Simulation summary

rhombohedral Sb$_2$STe$_2$ (space group R3m, No. 160) by r2SCAN+rVV10 (remark: doubtful: it includes the strain energy of another functional's geometry) → ΔH$_f$ -0.15 eV/atom
Pd4S (space group P-421c), (001) surface, 11.1 Å film by DFT-r2SCAN → density of states N(E) averaged over approximately E$_F$ ± 0.2 eV 0.546 states/eV per atom
tetragonal ordered InAs$_{0.5}$P$_{0.5}$ (space group P$\bar{4}$m2, No. 115) by GFN1-xTB (tight binding) → compression modulus 60 GPa
NaCl-type thorium nitride, S-on-N substitution ($\mathrm{S_{N}}$), 1 in 16 by DFT-r2SCAN → density of states N(E) averaged over approximately E$_F$ ± 0.4 eV 0.433 states/eV per atom
HgZn4As3 (space group P4/mmm) by DFT-PBEsol → cell length a 4.006 Å, lattice constant c 10.05 Å
NiSi2 (space group Fm-3m), (110) surface, 3.8 Å film by revPBE (remark: doubtful: it includes the strain energy of another functional's geometry) → surface energy per unit area 1.11 J/m²
Ga6Se3Te2S, sheet by DFT-PBEsol (remark: doubtful) → electron affinity (EA) 3.64 eV
tungsten disulphide (WS$_2$), P-on-S substitution ($\mathrm{P_{S}}$) in a sheet, 1 in 24 by PET-OMat-S (machine-learned potential) → ΔE$_{sub}$ 1.25 eV
zinc-blende Sn$_{0.5}$Ge$_{0.5}$, neutral Sn monovacancy ($\mathrm{V_{Sn}}$), 32-atom cell by DFT-PBE → density of states N(E) averaged over approximately E$_F$ ± 0.4 eV 0.308 states/eV per atom
(10$\bar{1}$0)-oriented hexagonal Pd$_2$Ge surface (space group P$\bar{6}$2m, No. 189), 11.6 Å film by DFT-PBE → density of states N(E) averaged over approximately E$_F$ ± 0.2 eV 0.289 states/eV per atom
monoclinic gallia by DFT-PBE → cell volume per atom 11.0 Å3/atom [measured: volume = 10.44 Å³/atom (273 K, diffraction)]
vacancy-ordered double perovskite rubidium hexachloroplatinate(IV) (space group Fm$\bar{3}$m, No. 225) by DFT-PBE → cell volume per atom 29.8 Å3/atom [measured: volume = 26.82 Å³/atom (diffraction)]
(100)-oriented orthorhombic ordered GaAs$_{0.2}$Sb$_{0.8}$ surface (space group Imm2, No. 44), 8.7 Å film by SevenNet-0 (machine-learned potential) → surface energy per unit area 0.38 J/m²
rhombohedral Pb$_4$SnSe$_5$ (space group R$\bar{3}$m, No. 166), I-on-Se substitution ($\mathrm{I_{Se}}$) (site 2 of 3), 1 in 20 by DFT-PBEsol → cell length a 4.318 Å, lattice constant c 52.71 Å, mean dopant-site bond length (CN = 6) 3.259 Å, change in average atomic volume 1.478 %
tetragonal ordered Si$_{0.75}$Ge$_{0.25}$O$_2$ (space group P$\bar{4}$m2, No. 115) by DFT-PBEsol → cell volume per atom 18.0 Å3/atom
trigonal CdZn$_2$O$_3$ (space group P3m1, No. 156) by DFT-PBE → calculated HOMO-LUMO gap 0.032 eV
hexagonal SrIn$_2$P$_2$ (space group P6$_3$/mmc, No. 194), neutral Li interstitial ($\mathrm{Li_{i}}$), 30-atom cell, from the pure elements by PET-OMat-S (machine-learned potential) → formation enthalpy -0.39 eV
Heusler TiCo$_2$Sn (space group Fm$\bar{3}$m, No. 225) by DFT (LDA) → net spin moment 0.50 μB/atom [measured: saturation moment per atom = 0.49 μB]
(010)-oriented monoclinic Na$_2$ZnGeO$_4$ surface (space group C2/m, No. 12), 7.6 Å film by DFT-PBE → avg. NN distance r$_{NN}$ 1.994 Å, film thickness (nucleus to nucleus) 6.824 Å, smallest interatomic separation 1.738 Å
clausthalite (lead(II) selenide) by DFT-PBE → cell volume per atom 30.1 Å3/atom [measured: volume = 28.45 Å³/atom (120 K, diffraction)]
(11$\bar{2}$0)-oriented hexagonal HfMoN$_2$ surface (space group P$\bar{6}$m2, No. 187), 4.4 Å film by MACE-MPA-0 (machine-learned potential) → surface energy per unit area 1.65 J/m²
1T-HfS2 (space group P-3m1), sheet, 1 layer by PBE+D3(BJ) → electron affinity (EA) 5.14 eV
(100)-oriented monoclinic SnGeSi surface (space group C2/m, No. 12), 6.2 Å film, hydrogen-capped by DFT-PBEsol → electron affinity (EA) 3.69 eV
tetragonal MgTaNbO$_6$ (space group P$\bar{4}$2$_1$m, No. 113) by vdW-DF-cx → electron band mass 2.01 mₑ